{"formula": "2H-GaS", "xc": "DFT (r2SCAN)", "K_0 [GPa]": 25, "expt.": "bulk modulus = 37 GPa"}
{"formula": "Mg14ZnSn", "sg": "P-6m2", "xc": "DFT (r2SCAN)", "K_0 [GPa]": 43}
{"formula": "Ta3SeI4Br3", "sg": "P63mc", "xc": "r2SCAN+rVV10", "K_0 [GPa]": 30}
{"formula": "AlZr2SiTe2", "sg": "P-4m2", "xc": "DFT (r2SCAN)", "K_0 [GPa]": 38}
{"formula": "Sc7Pd40AlSn8", "sg": "I4/mmm", "xc": "DFT (r2SCAN)", "K_0 [GPa]": 147}
{"formula": "Hf3AuGa", "sg": "Pmn21", "xc": "DFT (r2SCAN)", "K_0 [GPa]": 139}
{"formula": "TaNi4Be", "sg": "R3m", "xc": "DFT (r2SCAN)", "K_0 [GPa]": 232}
{"formula": "BeNiF6", "sg": "R-3", "xc": "r2SCAN+rVV10", "K_0 [GPa]": 86}
{"formula": "Sr2Ag5Zn5", "sg": "Pmmm", "xc": "DFT (r2SCAN)", "K_0 [GPa]": 68}
{"formula": "Na4PtOS2", "sg": "Pbam", "xc": "DFT (r2SCAN)", "K_0 [GPa]": 43}
{"formula": "Ba2PdH4", "sg": "I4/mmm", "xc": "r2SCAN+rVV10", "K_0 [GPa]": 34}
{"formula": "La5In3O", "sg": "I4/mcm", "xc": "DFT (r2SCAN)", "K_0 [GPa]": 46}
{"formula": "B7AsP6", "sg": "P3m1", "xc": "DFT (r2SCAN)", "K_0 [GPa]": 165}
{"formula": "SrLu3Zr8N12", "sg": "P2/m", "xc": "DFT (r2SCAN)", "K_0 [GPa]": 223}
{"formula": "Ba3NTe", "sg": "Cmcm", "xc": "DFT (r2SCAN)", "K_0 [GPa]": 23}
{"formula": "RuSi", "sg": "P4/nmm", "xc": "r2SCAN+rVV10", "K_0 [GPa]": 224}
{"formula": "KCuHfSe3", "sg": "P21/m", "xc": "DFT (r2SCAN)", "K_0 [GPa]": 36}
{"formula": "Ti(HPO4)2·H2O", "sg": "P21/c", "xc": "r2SCAN+rVV10", "K_0 [GPa]": 32}
{"formula": "SnTe", "sg": "I4/m", "xc": "r2SCAN+rVV10", "K_0 [GPa]": 23, "expt.": "SnTe (cubic, Fm-3m): bulk modulus = 45.7 GPa (single crystal, 80 K, from single-crystal elastic constants)"}
{"formula": "Ni2In2O7", "sg": "P-1", "xc": "DFT (r2SCAN)", "K_0 [GPa]": 116}
{"formula": "LaNi2", "sg": "P6/mmm", "xc": "DFT (r2SCAN)", "K_0 [GPa]": 92}
{"formula": "Pt2ThO6", "sg": "P-31m", "xc": "DFT (r2SCAN)", "K_0 [GPa]": 195}
{"formula": "CuAu3", "sg": "Pm-3m", "xc": "DFT (r2SCAN)", "K_0 [GPa]": 154}
{"formula": "Ag14Sb12O37", "sg": "P1", "xc": "DFT (r2SCAN)", "K_0 [GPa]": 92}
{"formula": "YZn2", "sg": "P6/mmm", "xc": "DFT (r2SCAN)", "K_0 [GPa]": 75}
{"formula": "HgAl4O7", "sg": "C2/c", "xc": "DFT (r2SCAN)", "K_0 [GPa]": 136}
{"formula": "Bi2O3", "sg": "P23", "xc": "DFT (r2SCAN)", "K_0 [GPa]": 43, "expt.": "Bi2O3 (alpha, monoclinic, P21/c): bulk modulus = 85.4 GPa (powder, 300 K, high-pressure synchrotron XRD)"}
{"formula": "olivine-type Ca2SiS4", "xc": "DFT (r2SCAN)", "K_0 [GPa]": 46}
{"formula": "CoRh2O4", "sg": "Fd-3m", "xc": "r2SCAN+U", "K_0 [GPa]": 201}
{"formula": "Y8C3", "sg": "R-3m", "xc": "r2SCAN+D4", "K_0 [GPa]": 56}
{"formula": "La5Zn3P3O5Br2", "sg": "P4/nmm", "xc": "DFT (r2SCAN)", "K_0 [GPa]": 45}
{"formula": "CuAsTe", "sg": "Pnma", "xc": "DFT (r2SCAN)", "K_0 [GPa]": 60}